C8H7Cl4N2O2 [P2_1/m, monoclinic], at 4.5 GPa by rVV10 => density of states within about 0.4 eV of the Fermi level 0.040 states/eV per atom
TaRhCo2 [P4/mmm], -1% biaxial strain in the (100) plane by r²SCAN => volume 12.6 Å³/atom
Sr3Ga3Ge2TaO14 [P321, trigonal] by HSE => lattice constant a 8.417 Å, lattice constant c 5.119 Å, density 5.405 g/cm³, mean distance to the nearest neighbour 1.891 Å, shortest distance from Ge to its first shell of neighbours 1.711 Å, longest distance from Ge to its first shell of neighbours 1.765 Å
Co2Fe2Mn3 [Fmmm, orthorhombic] by PET-OMat-S (machine-learned potential) (remark: without LO-TO splitting) => highest zone-center phonon frequency 292 cm-1
TiHf2O5 [Cmc2_1, orthorhombic], at 6 GPa by r²SCAN => lattice constant a 3.939 Å, lattice constant b 10.34 Å, lattice constant c 10.35 Å, density 7.643 g/cm³, mean distance to the nearest neighbour 2.029 Å, shortest distance from Hf to its first shell of neighbours 1.980 Å
calcium scandate (CaSc2O4) [Pnma, orthorhombic], +4.5% uniaxial strain along [010] by rigid-ion Morse (force field) => energy relative to the unstrained cell 19.41 meV/atom, uniaxial stress, positive in tension 11.42 GPa
vacancy-ordered double perovskite Rb2SeBr6, +2.4% uniaxial strain along [111], other dimensions held by GGA-PBEsol (remark: doubtful) => hole mass (harmonic mean over directions) 1.033 m_e
Ir2PtCoGe2Si6 [Pm, monoclinic], -3% biaxial strain in the (001) plane, other dimensions held by MS-PBEl => density of states within about 0.4 eV of the Fermi level 0.259 states/eV per atom
bismuthinite (bismuth sulfide), +1.5% biaxial strain in the (100) plane by rev-vdW-DF2 => mean electron effective mass 0.42 m_e; vs observed: Bi2S3 (Pnma): electron mass 0.76 m_e (polycrystal, 3.4e+19 carriers per cm³, 295 K)
Na3Sr3Sb2Bi [P-62m, hexagonal] by DFT-LDA => formation energy -0.86 eV/atom
GaMnVC [P-3m1, trigonal] by PBEsol+DMFT => largest lasting moment of a d shell in the paramagnet 1.606 μB, largest instantaneous moment of a d shell 2.404 μB
Fe5IrSi2 [P-4m2] by GGA-PBEsol => density 9.742 g/cm³, mean distance to the nearest neighbour 2.413 Å, lattice constant a 3.989 Å, lattice constant c 5.653 Å, mean distance from the Ir site to its 8 nearest neighbours 2.489 Å
Gd4PtHg2Ga [Pmmm], -0.75% uniaxial strain along [010] by GGA-PBEsol => lattice constant a 3.611 Å, lattice constant b 7.021 Å, lattice constant c 7.380 Å, density 11.49 g/cm³, mean distance to the nearest neighbour 3.072 Å, shortest distance from Gd to its first shell of neighbours 3.020 Å
bixbyite indium oxide, +0.75% biaxial strain in the (111) plane by SevenNet-l3i5 (machine-learned potential) => energy relative to the unstrained cell 1.033 meV/atom, mean in-plane stress, positive in tension 1.601 GPa
Ga2Mn6C [Fm-3m, cubic] by GGA-PBEsol => calculated band gap 0.00 eV
CoLa2CaSrTe2O12 [R3, rhombohedral] by MACE-MPA-0 (machine-learned potential) => shear modulus (Hill average) 49.30 GPa, Young's modulus (Hill average) 128.5 GPa, elastic constant C11 201.9 GPa, elastic constant C12 98.89 GPa, elastic constant C13 60.88 GPa, elastic constant C33 154.4 GPa
SnCdPb2Te4 [R3m, rhombohedral] by HSE => calculated smallest direct gap 0.960 eV
BiNiRhSrSb [P4/nmm, tetragonal], +2.25% shear strain between [100] and [001] by r²SCAN => density of states within about 0.2 eV of the Fermi level 0.657 states/eV per atom, shear stress 0.677 GPa
AlCr4N3 [P6_3/mmc, hexagonal] by BLYP => net magnetic moment 1.05 μB/atom
LaCo12 [I4/mmm] by PET-OMat-S (machine-learned potential) => volume 12.6 Å³/atom
Pt3V2 [Immm, orthorhombic] by SCAN+rVV10 (remark: doubtful: it includes the strain energy of another functional's geometry) => formation energy -0.74 eV/atom
VNaO2 [P2/c, monoclinic] by GGA-PBEsol => mean distance from the V site to its 4 nearest neighbours 2.004 Å
Al3Ni4Ti [I4/mmm, tetragonal] by MACE-MPA-0 (machine-learned potential) => volume 12.4 Å³/atom
Pb5SnSeTe5 [Cm, monoclinic] by r²SCAN => volume 33.6 Å³/atom